Computed values

| Formula | Symmetry | Case | Theory | Average volume per atom [Å³ per atom] | measured |
|---|---|---|---|---|---|
| Ho2Pd2In | P4/mbm | - | r2SCAN | 21.4 | - |
| tetragonal SrIr<sub>2</sub>Ge<sub>2</sub> | I4/mmm | - | r²SCAN+rVV10 | 18.8 | - |
| tetragonal CsNbN<sub>2</sub> | I-42d | - | r²SCAN+rVV10 | 20.9 | - |
| monoclinic ordered AgInTe<sub>1.5</sub>Se<sub>0.5</sub> | C2 | - | r²SCANh | 32.4 | - |
| tetragonal Bi<sub>2</sub>O<sub>2</sub>Te | I4/mmm | - | PBEsol | 19.9 | - |
| orthorhombic Sr<sub>16</sub>Nb<sub>7</sub>AsO<sub>24</sub>N<sub>8</sub> | Amm2 | - | r2SCAN | 14.6 | - |
| monoclinic La<sub>12</sub>VSb<sub>3</sub>O<sub>28</sub> | C2/m | non-spin-polarized | r²SCANh | 14.7 | - |
| α-Ga<sub>2</sub>O<sub>3</sub> | R-3c | - | B3LYP | 9.9 | Ga2O3 (C2/m): volume = 10.44 Å³/atom (273 K, diffraction) |
| 1T''-NbTe<sub>2</sub> | - | - | r2SCAN | 27.7 | volume = 26.20 Å³/atom (diffraction) |
| monoclinic K<sub>16</sub>PbSi<sub>7</sub>Se<sub>8</sub>S<sub>16</sub> | Cm | - | r²SCAN+rVV10 | 28.4 | - |
| Ti5ON4 | Immm | - | r2SCAN | 9.5 | - |
| NdSe2 | P21/c | - | r2SCAN | 25.1 | - |
| trigonal ZrGe<sub>2</sub>O<sub>6</sub> | P-31m | - | r2SCAN | 10.5 | - |
| tetragonal Nb<sub>54</sub>O | P4/mmm | non-spin-polarized | r2SCAN | 17.8 | - |
| X2-Sc<sub>2</sub>SiO<sub>5</sub> | C2/c | - | PBE0 | 11.7 | - |
| trigonal MgHf<sub>2</sub>N<sub>3</sub> | P-3m1 | - | r2SCAN | 11.3 | - |
| orthorhombic Y<sub>2</sub>Ga<sub>3</sub>Si | Pmm2 | - | r2SCAN | 20.2 | - |
| tetragonal LaCu<sub>9</sub>Zn<sub>2</sub> | I4<sub>1</sub>/amd | - | r2SCAN | 13.9 | - |
| orthorhombic Y<sub>2</sub>GeAs | Cmcm | - | r2SCAN | 23.9 | - |
| Ag8BiCd16Ga7S32 | Cm | - | r²SCANh | 23.8 | - |
| tetragonal MgIn<sub>2</sub>GeN<sub>4</sub> | I-42m | - | HSE06 | 13.5 | - |
| tetragonal NaErS<sub>2</sub> | I4<sub>1</sub>/amd | - | r²SCAN+rVV10 | 21.3 | NaErS2 (R-3m): volume = 22.11 Å³/atom (293 K, diffraction) |
| orthorhombic ordered PbZr<sub>0.4</sub>Ti<sub>0.6</sub>O<sub>3</sub> | Pmm2 | - | r2SCAN | 13.7 | - |
| YWN2 | C2/m | - | r2SCAN | 11.8 | - |